* orthorhombic VWIrPt (Pmmm), on the lattice of VWIrNi: r2SCAN mean distance to the nearest neighbour 2.632 Å, mean distance from the Pt site to its 12 nearest neighbours 2.660 Å
* TiNiPt3 (Cm): PBEsol density of states within about 0.4 eV of the Fermi level 1.179 states/eV per atom, shear modulus (Hill average) 86.86 GPa, Young's modulus (Hill average) 233.4 GPa, highest zone-centre vibration of the computed cell 225.1 cm⁻¹, energy of mixing from TiNi4 and TiPt4 in the I4/m structure -37.28 meV/atom, Poisson's ratio (Hill average) 0.344
* tetragonal GeP: LDA resistivity times mean free path, ρλ (in the basal plane) 7.758 10⁻¹⁶ Ω m², resistivity times mean free path, ρλ (along c) 57.20 10⁻¹⁶ Ω m²
* rhombohedral GaAl3SbAs3 (R3m), -3.6% uniaxial strain along [1-100], other dimensions held: M08-HX computed band gap 2.60 eV
* orthorhombic TiO2 (Pna2_1), on the lattice of GeO2: rigid-ion Morse (force field) (remark: without LO-TO splitting) highest zone-center phonon frequency 1002 cm⁻¹ [lab value: unstrained TiO2 (P42/mnm): highest zone-centre phonon = 828 cm⁻¹ (300 K, polarised Raman)]
* Ga4AlP2Sb3 (Cm): HSE06 hole mass (harmonic mean over directions) 0.158 m_e
* trigonal Si3P4 (P31c): N12 volume 19.5 Å³ per atom
* monoclinic AlGa3N2PAs (Cm): PBEsol formation energy -0.31 eV per atom